First-principles data

Formula & Space group & System & Method & Volume [Å³/atom] & observed \\
\hline
wurtzite indium phosphide & - & -3% biaxial strain in the (10-10) plane & GFN1-xTB (tight binding) & 25.9 & unstrained InP (F-43m): volume 25.03 Å³/atom (diffraction) \\
In2Al3N2Sb3 & R3m & - & LDA & 22.3 & - \\
MnAl & P4/mmm & at 5 GPa & BEEF-vdW & 12.4 & - \\
Au8Mo & No. 139 & - & r2SCAN & 17.6 & - \\
Zr2HfGeO8 & No. 12 & - & OFR2 & 11.8 & - \\
Ru2NiAl3 & P4/mmm & - & HSE12s & 12.7 & - \\
NbAu3Se2STe & No. 8 & - & HISS & 28.2 & - \\
stannite-type copper cadmium tin selenide & - & - & PET-MAD-S 1.6 (machine-learned potential) & 24.6 & volume 24.26 Å³/atom (diffraction) \\
chalcopyrite copper indium diselenide & - & - & PET-OMat-S (machine-learned potential) & 25.4 & volume 24.24 Å³/atom (diffraction) \\
Ag2AuTlTiSe4 & P-42m & - & HSE12 & 29.0 & - \\
RhWTa2 & No. 225 & - & PET-OMat-S (machine-learned potential) & 16.6 & - \\
Ta2Se & No. 129 & +1% biaxial strain in the (001) plane & rVV10 & 20.0 & unstrained Ta2Se (P4/nmm): volume 18.67 Å³/atom (diffraction) \\
Zr2N & No. 141 & +1.5% biaxial strain in the (001) plane & r2SCAN+SOC & 16.7 & - \\
SnGe & No. 164 & - & PBEsol & 28.7 & - \\
Sn5Ge4C3 & P3m1 & - & PBEsol & 19.5 & - \\
SnZrS4 & No. 164 & 1 + 1 superlattice & r2SCAN+D3(BJ) & 22.8 & - \\